DFT results

## SrCo3(P2O7)2 (P21/c)
HSE06 results
calculated smallest direct band-gap energy Eg,dir: 4.80 eV

## Mg3WO6 (magnesium tungsten oxide) (R-3)
GW (G0W0 from r²SCAN) results
calculated smallest direct band-gap energy Eg,dir: 5.70 eV
renormalisation factor Z at the valence-band maximum: 0.76
Z(CBM): 0.80
calculated Eg^SOC: 5.52 eV
calculated minimum vertical band gap in the presence of SOC: 5.65 eV

## AgGa(IO3)4 (P-1)
r²SCAN+rVV10 results
calculated smallest direct band-gap energy Eg,dir: 3.12 eV
calculated Eg^SOC: 3.01 eV

## BeZnSn2As4 (beryllium zinc tin arsenide) (I-4)
HSE06 results
calculated smallest direct band-gap energy Eg,dir: 1.15 eV
calculated Eg^SOC: 1.03 eV
calculated minimum vertical band gap in the presence of SOC: 1.03 eV

## CuScS2 (copper scandium sulfide) (R3m)
HSE06 results
calculated smallest direct band-gap energy Eg,dir: 2.64 eV
calculated Eg^SOC: 1.62 eV
experiment: CuScS2 (P3m1): smallest direct gap = 2.3 eV (optical absorption), band gap = 2.05 eV (powder, diffuse reflection spectroscopy)

## EuInI3 (europium indium iodide) (Cmcm)
r²SCAN+rVV10 results
calculated smallest direct band-gap energy Eg,dir: 0.89 eV
calculated Eg^SOC: 0.59 eV

## Cu2MnGeTe2S2 (Fmm2)
HSE06 results
calculated smallest direct band-gap energy Eg,dir: 0.98 eV
calculated Eg^SOC: 0.98 eV

## 2H-stannic sulfide (P-3m1)
GW (G0W0 from r²SCAN) results
calculated smallest direct band-gap energy Eg,dir: 2.99 eV
renormalisation factor Z at the valence-band maximum: 0.75
Z(CBM): 0.79
calculated Eg^SOC: 2.59 eV
calculated minimum vertical band gap in the presence of SOC: 2.99 eV
experiment: smallest direct gap = 2.88 eV (CdI2 type, single crystal, forbidden direct transitions, optical absorption), band gap = 2.17 eV

## Ac(OH)2Cl (Pnma)
HSE06 results
calculated smallest direct band-gap energy Eg,dir: 6.43 eV
calculated Eg^SOC: 6.34 eV
calculated minimum vertical band gap in the presence of SOC: 6.34 eV

## Ca3TaN3 (calcium tantalum nitride) (Cmcm)
HSE06 results
calculated smallest direct band-gap energy Eg,dir: 1.19 eV
calculated Eg^SOC: 1.19 eV
calculated minimum vertical band gap in the presence of SOC: 1.19 eV

## MnFeS3 (manganese iron sulfide) (P2_1/m)
HSE06 results
calculated smallest direct band-gap energy Eg,dir: 0.35 eV

## IrSbSe (Pca2_1)
r2SCAN results
calculated smallest direct band-gap energy Eg,dir: 1.56 eV
calculated Eg^SOC: 1.11 eV

## chalcopyrite zinc germanium dinitride
GW (G0W0 from r²SCAN) results
calculated smallest direct band-gap energy Eg,dir: 3.22 eV
renormalisation factor Z at the valence-band maximum: 0.78
Z(CBM): 0.82
calculated Eg^SOC: 3.21 eV
calculated minimum vertical band gap in the presence of SOC: 3.21 eV
experiment: ZnGeN2 (Pna21): band gap = 3.2 eV (powder, diffuse reflectance at room temperature); ZnGeN2 (beta-NaFeO2-type orthorhombic, Pna21): band gap = 3.4 eV (powder, UV-vis diffuse reflectance)

## In6WO12 (R-3)
HSE06 results
calculated smallest direct band-gap energy Eg,dir: 3.72 eV
calculated Eg^SOC: 3.70 eV
calculated minimum vertical band gap in the presence of SOC: 3.72 eV

## K3MnCr2S6 (potassium manganese chromium sulfide) (C2/m)
r2SCAN results
calculated smallest direct band-gap energy Eg,dir: 0.12 eV

## CsMgGaBr4 (cesium magnesium gallium bromide) (P2_1/m)
HSE06 results
calculated smallest direct band-gap energy Eg,dir: 3.91 eV
calculated Eg^SOC: 3.89 eV